First-principles data

DFT (LDA) predicts that hexagonal ordered Hf₀.₅Zr₀.₅N (P6̄m2, No. 187) has a density of states within about 0.2 eV of the Fermi level of 0.269 states/eV per atom. DFT (LDA) predicts that hexagonal NaTlIn₂C₂ (P6̄m2, No. 187) has a density of states within about 0.2 eV of the Fermi level of 0.251 states/eV per atom. AM05 gives tetragonal Li₂MnCoP₂ (P4̄m2, No. 115) a density of states within about 0.2 eV of the Fermi level of 0.521 states/eV per atom. DFT-PBEsol gives Ti2VC3 (Immm) (+1% biaxial strain in the (100) plane) a density of states within about 0.2 eV of the Fermi level of 0.335 states/eV per atom, an energy relative to the unstrained cell of 3.547 meV/atom and a mean in-plane stress, positive in tension of 6.068 GPa. vdW-DF-cx predicts that trigonal LiTi₃S₆ (P3̄m1, No. 164) has a density of states within about 0.2 eV of the Fermi level of 0.353 states/eV per atom. RPBE gives trigonal GeSn₅ (P3m1, No. 156) (-4.5% uniaxial strain along [0001], other dimensions held) a density of states within about 0.2 eV of the Fermi level of 0.091 states/eV per atom, an energy relative to the unstrained cell of 17.37 meV/atom and a uniaxial stress, positive in tension of -3.524 GPa. DFT-PBE predicts that Pb2PH (P3m1) has a density of states within about 0.2 eV of the Fermi level of 0.230 states/eV per atom and a mean Fermi velocity of 5.208 10⁵ m/s. DFT (LDA) gives monoclinic PtNiGeSi (Pm, No. 6) (at 2.5 GPa) a density of states within about 0.2 eV of the Fermi level of 0.258 states/eV per atom. DFT-PBEsol gives monoclinic Li₃Zn₂Bi₂ (C2/m, No. 12) a density of states within about 0.2 eV of the Fermi level of 0.255 states/eV per atom. PW91 predicts that orthorhombic ZrTiNbN₃ (Imm2, No. 44) (+1.6% biaxial strain in the (001) plane) has a density of states within about 0.2 eV of the Fermi level of 0.425 states/eV per atom. LDA (VWN) predicts that rhombohedral V₃CN₂ (R32, No. 155) has a density of states within about 0.2 eV of the Fermi level of 0.624 states/eV per atom. SCC-DFTB (tight binding) gives monoclinic Ag (C2/m, No. 12) (+2.4% biaxial strain in the (001) plane) a density of states within about 0.2 eV of the Fermi level of 0.339 states/eV per atom, a mean Fermi velocity of 11.64 10⁵ m/s, an energy relative to the unstrained cell of 1.610 meV/atom and a mean in-plane stress, positive in tension of 0.526 GPa. r2SCAN+D3(BJ) gives tetragonal TaMoC₂ (P4/mmm, No. 123) (+2% uniaxial strain along [110], other dimensions held) a density of states within about 0.2 eV of the Fermi level of 0.452 states/eV per atom, an energy relative to the unstrained cell of 9.006 meV/atom and a uniaxial stress, positive in tension of 13.23 GPa. DFT-r2SCAN predicts that VTaC2 (R-3m) has a density of states within about 0.2 eV of the Fermi level of 0.464 states/eV per atom. DFT (LDA) predicts that La2Mn3AuSi4 (P-4m2) (+1.5% biaxial strain in the (001) plane) (remark: doubtful) has a density of states within about 0.2 eV of the Fermi level of 0.886 states/eV per atom, a largest spin moment on one atom of 2.622 μB and an energy relative to the unstrained cell of 2.984 meV/atom. rSCAN predicts that Heusler Ni₂MnSn (Fm3̄m, No. 225) has a density of states within about 0.2 eV of the Fermi level of 0.503 states/eV per atom, a mean Fermi velocity of 5.692 10⁵ m/s, a spin polarisation near the Fermi level of -22.99 % and a largest spin moment on one atom of 3.831 μB. DFT (LDA) predicts that tetragonal PdPb₂ (I4/mcm, No. 140) (+0.5% biaxial strain in the (001) plane) has a density of states within about 0.2 eV of the Fermi level of 0.502 states/eV per atom. DFT-PBEsol gives a sheet of CoCrS₂Cl₂ (remark: doubtful) a density of states within about 0.2 eV of the Fermi level of 0.204 states/eV per atom and a spin polarisation near the Fermi level of 34.84 %. BLYP predicts that a sheet of V₂CO₂ has a density of states within about 0.2 eV of the Fermi level of 0.637 states/eV per atom, a spin polarisation near the Fermi level of 56.66 % and a largest spin moment on one atom of 0.885 μB. DFT-PBE gives tetragonal AgCuZn₂ (P4/mmm, No. 123) (+4.5% uniaxial strain along [110], other dimensions held) a density of states within about 0.2 eV of the Fermi level of 0.261 states/eV per atom, a mean Fermi velocity of 11.93 10⁵ m/s, an energy relative to the unstrained cell of 12.64 meV/atom and a uniaxial stress, positive in tension of 6.145 GPa. DFT-PBEsol gives ZrTiN2 (P4/mmm) (+1% uniaxial strain along [001]) a density of states within about 0.2 eV of the Fermi level of 0.413 states/eV per atom, an energy relative to the unstrained cell of 1.784 meV/atom and a uniaxial stress, positive in tension of 5.082 GPa. TPSS predicts that cubic perovskite BaMoO₃ (remark: doubtful: the k-mesh, or the interpolation on it, may be too coarse) has a density of states within about 0.2 eV of the Fermi level of 0.371 states/eV per atom. PW91 predicts that trigonal AgCu₂Au (P3m1, No. 156) (-2.4% biaxial strain in the (10-10) plane) has a density of states within about 0.2 eV of the Fermi level of 0.287 states/eV per atom and a mean Fermi velocity of 11.30 10⁵ m/s. In experiments on Fe3Pt (Pm-3m), the ordered moment is 2.7 μB (for Fe). DFT-PBE gives L12 Fe3Pt (Pm-3m) a density of states within about 0.2 eV of the Fermi level of 1.131 states/eV per atom, a spin polarisation near the Fermi level of -38.03 % and a largest spin moment on one atom of 2.556 μB. LAK gives cubic PtGa (P2₁3, No. 198) a density of states within about 0.2 eV of the Fermi level of 0.231 states/eV per atom. DFT-PBEsol predicts that tetragonal GePb₃ (P4̄m2, No. 115) has a density of states within about 0.2 eV of the Fermi level of 0.257 states/eV per atom. DFT-PBEsol predicts that S-phase MgCuAl₂ (+1.5% shear strain between [100] and [010]) has a density of states within about 0.2 eV of the Fermi level of 0.275 states/eV per atom. DFT-PBEsol gives NiSnS2 (P-3m1) a density of states within about 0.2 eV of the Fermi level of 0.639 states/eV per atom and a mean Fermi velocity of 5.081 10⁵ m/s. optB88-vdW predicts that a sheet of AlPSe2Te2 has a density of states within about 0.2 eV of the Fermi level of 0.396 states/eV per atom. DFT-r2SCAN gives trigonal ordered ReS₀.₅SeTe₀.₅ (P3m1, No. 156) a density of states within about 0.2 eV of the Fermi level of 0.582 states/eV per atom, a spin polarisation near the Fermi level of 41.32 % and a largest spin moment on one atom of 0.571 μB. DFT (LDA) gives hexagonal LaHg₂ (P6/mmm, No. 191) a density of states within about 0.2 eV of the Fermi level of 0.646 states/eV per atom and a mean Fermi velocity of 5.683 10⁵ m/s. PW91 predicts that trigonal Nb₂WCN₂ (P3m1, No. 156) has a density of states within about 0.2 eV of the Fermi level of 0.195 states/eV per atom.